| crystal | space group | system | lab value | method | remark | result |
|---|---|---|---|---|---|---|
| CoIr2Ru | No. 139 | (100) slab, t_film = 7.5 Å | - | HSE06 | - | calculated band-gap energy 0.00 eV |
| MnCo4Ni4 | - | (100) film, about 11 Å thick (on the ordered crystal's own axes), with Fe for the outermost Ni | - | PBEsol | - | work function Φ 4.20 eV |
| V3PO7 | No. 160 | (11-20) slab, t_film = 4.0 Å | - | r2SCAN+D3(BJ)-ATM | - | largest local spin magnetic moment μ_spin 1.926 μB |
| Ag3MgCa4 | No. 123 | neutral silver antisite on the magnesium site (Ag_Mg), cell size N_atoms = 32 | - | HSE06 | - | density of states within about 0.4 eV of the Fermi energy 0.616 states/eV per atom |
| D019 trititanium aluminide | - | (10-10) slab, t_film = 14.8 Å | - | LAK | - | work function Φ 3.57 eV |
| SrHN | No. 107 | (110) slab, t_film = 13.2 Å | - | PBEsol | - | surface energy 0.25 J m⁻² |
| BiCuCa | No. 62 | (010) slab, t_film = 9.2 Å | - | r2SCAN | - | electron affinity χ 3.24 eV |
| post-perovskite sodium trifluorozincate | No. 63 | neutral zinc antisite on the sodium site (Zn_Na), cell size N_atoms = 30 | - | AM05+U | doubtful | net spin magnetic moment per cell 0.481 μB; largest local spin magnetic moment μ_spin 0.181 μB |
| ordered GaP0.2Sb0.8 | No. 82 | neutral gallium antisite on the phosphorus site (Ga_P), relative to the pure elements, supercell of 40 atoms | - | r2SCAN | doubtful | E_form 1.67 eV |
| V2BaP2 | No. 139 | substitutional carbon impurity at the phosphorus site (C_P), substituted fraction x = 1/10 | - | PET-OMAD-S (machine-learned potential) | - | substitution energy E_sub 1.79 eV |
| NbPt2 | Immm | Au substituting for Pt, 1 in 18 | - | HSE06 | doubtful: it includes the strain energy of another functional's geometry | substitution energy E_sub 1.05 eV |
| Nb3Mo13 | Pm-3m | Re substituting for Mo (site 3 of 4), 1 in 26 | - | rev-vdW-DF2 | doubtful: it includes the strain energy of another functional's geometry | substitution energy E_sub 0.00 eV |
| WYO4 | No. 65 | (010) slab, t_film = 10.3 Å | - | HSE06 | - | work function Φ 3.71 eV |
| β-HgS | F-43m | Pb substituting for Hg, 12.5% Pb | HgS (F-43m): optical gap 0.54 eV (film, absorption edge from transmission and reflection) | HSE06 | - | calculated widest band gap in the vicinity of the Fermi level 0.203 eV; calculated E_LUMO − E_HOMO 0.203 eV |
| Al2Zn3Mg2 | - | film, in (010) orientation,, thickness ≈ 10 Å, indices referred to the ordered cell, Hg substituted for the outermost Mg | - | HSE06 | - | calculated band-gap energy 0.00 eV |
| Ru4TiGe3 | No. 139 | - | - | r2SCAN | - | calculated band-gap energy 0.00 eV |
| AgBS2 | No. 4 | - | - | mTASK | doubtful | hole conductivity effective mass (directional harmonic mean) 1.387 m_e |
| Ti5NbC6 | No. 10 | neutral niobium antisite on the titanium site (Nb_Ti) (site 2 of 3), relative to the pure elements, supercell of 24 atoms | - | LDA | doubtful: it includes the strain energy of another functional's geometry | E_form 0.32 eV |
| ordered Hf2Ga0.5Al0.5N | No. 187 | - | - | PBEsol | - | density of states within about 0.4 eV of the Fermi energy 0.321 states/eV per atom |
| Mg2Y3Sc | P4/mmm | neutral Y vacancy (next to 8 Mg and 6 Y), 54-atom cell, from the pure elements | - | HSE06 | doubtful: it includes the strain energy of another functional's geometry | E_form 1.95 eV |
| AlZnTi3 | No. 63 | (010) slab, t_film = 10.3 Å | - | PBEsol | - | calculated band-gap energy 0.00 eV |
| ZrTiAs2 | R3m | (11-20) surface, 7.3 Å film | - | PBEsol+DMFT | - | largest paramagnetic-state d-shell local moment at long times 0.363 μB; maximum instantaneous local moment of a d shell 1.627 μB; effective mass enhancement 1.217 |
| benitoite-type BaSi4O9 | - | substitutional boron impurity at the silicon site (B_Si) (6-fold site), substituted fraction x = 1/8 | - | WC | - | calculated widest band gap in the vicinity of the Fermi level 3.857 eV; calculated E_LUMO − E_HOMO 0.220 eV |
| ordered Sc0.25Ga0.25Al0.25In0.25N | No. 6 | - | - | r2SCAN | - | mean atomic volume 12.9 Å³/atom |
| TiNb4WC4 | P-1 | Hf substituting for Ti, 1 in 4 | - | HSE06 | - | density of states within about 0.4 eV of the Fermi energy 0.313 states/eV per atom |
| GaAgSc | No. 189 | - | - | MACE-MPA-0 (machine-learned potential) | - | G_Hill 33.15 GPa; VRH-averaged elastic modulus E 87.25 GPa; second-order elastic constant C11 141.3 GPa; second-order elastic constant C12 56.64 GPa; second-order elastic constant C13 66.85 GPa; second-order elastic constant C33 78.80 GPa |
| ordered Hf0.25Zr0.75N | No. 123 | - | - | PET-OMAD-S (machine-learned potential) | - | G_Hill 139.5 GPa; VRH-averaged elastic modulus E 353.0 GPa; second-order elastic constant C11 427.1 GPa; second-order elastic constant C12 223.2 GPa; second-order elastic constant C13 101.3 GPa; second-order elastic constant C33 552.8 GPa |
| ordered Zn0.25Cd0.25Hg0.5S0.75Se0.25 | No. 6 | - | - | SevenNet-l3i5 (machine-learned potential) | - | bulk elastic modulus 52 GPa |
| FeRuY2Si2 | No. 115 | substitutional lead impurity at the silicon site (Pb_Si), substituted fraction x = 1/8 | - | LDA | doubtful: it includes the strain energy of another functional's geometry | substitution energy E_sub 2.00 eV |
| Zn2CuAu | No. 59 | substitutional manganese impurity at the copper site (Mn_Cu), substituted fraction x = 1/8 | - | r2SCAN | - | density of states within about 0.4 eV of the Fermi energy 0.278 states/eV per atom; spin polarisation in the vicinity of the Fermi level -4.52 %; net spin magnetic moment per cell 3.954 μB; largest local spin magnetic moment μ_spin 4.072 μB |
| CuPtZr4 | No. 123 | neutral zirconium vacancy (V_Zr) (14-fold site), cell size N_atoms = 24 | - | PBEsol | - | density of states within about 0.4 eV of the Fermi energy 0.888 states/eV per atom |
| RuY2Ca | - | film, in (110) orientation,, thickness ≈ 10 Å, indices referred to the ordered cell, Mg substituted for the outermost Ca | - | r2SCAN | - | density of states within about 0.2 eV of the Fermi energy 0.798 states/eV per atom |